Simulation summary

* elpasolite Cs2NaYF6 in Fm-3m: DFT-r2SCAN energy of formation -3.60 eV per atom
* Ba2NbN3 in C2/c: DFT-HSE06 computed band gap 2.93 eV
* Ba<sub>4</sub>Ru<sub>3</sub>O<sub>10</sub> in Cmce: DFT-r2SCAN computed least direct gap 0.47 eV
* FeGa<sub>2</sub>(PO<sub>4</sub>)<sub>3</sub> in C2: r2SCAN+U energy of formation -2.33 eV per atom
* Mg<sub>2</sub>ZnS<sub>3</sub> in Cc, As<sub>S</sub> defect: r2SCAN, against HSE06's band edges defect's donor level, below the conduction-band bottom 3.08 eV, defect's acceptor level, above the valence-band top 1.87 eV, defect's deepest level, from the nearer band edge 1.87 eV
* Li<sub>5</sub>SbO<sub>5</sub> in C2/m: r2SCAN+rVV10 volume 9.8 Å³ per atom
* Mg6NiO8 in Fm-3m: DFT-r2SCAN computed band gap 2.06 eV
* Gd<sub>16</sub>Bi<sub>15</sub>GaO<sub>48</sub> in R3: DFT-r2SCAN energy of formation -2.46 eV per atom
* Co<sub>8</sub>ScO<sub>4</sub>(PO<sub>4</sub>)<sub>3</sub>F<sub>4</sub> in P1: r2SCAN+U net moment 0.00 μB per atom
* In<sub>3</sub>GaP<sub>4</sub> in I-42m: DFT-r2SCAN energy of formation -0.40 eV per atom
* Nb<sub>20</sub>Si<sub>12</sub>C in P-31m, treated as non-magnetic: DFT-r2SCAN energy of formation -0.70 eV per atom
* Ti10Ga3Sb3 in P-62m: r2SCAN+rVV10 net moment 0.00 μB per atom
* CoAl<sub>2</sub> in Fd-3m: revTPSS density 4.81 g/cm³, states at Fermi level 0.49 per eV per atom
* AgMg<sub>15</sub>Si<sub>16</sub>O<sub>48</sub> in Cmm2, (111) face: DFT-r2SCAN (remark: may be polar) surface energy 0.89 J/m²
* nickel metavanadate (NiV<sub>2</sub>O<sub>6</sub>) in C2/m: r2SCAN+U (remark: the magnetic order is undecided) largest atomic moment 1.69 μB, magnetisation 0.00 T, lead of parallel spins over the best other order 0.0 meV per magnetic atom
* Cu3AsS4 in P-43m: DFT-HSE06 computed band gap 1.18 eV [measured: Cu3AsS4 (Pmn21): band gap = 1.24 eV]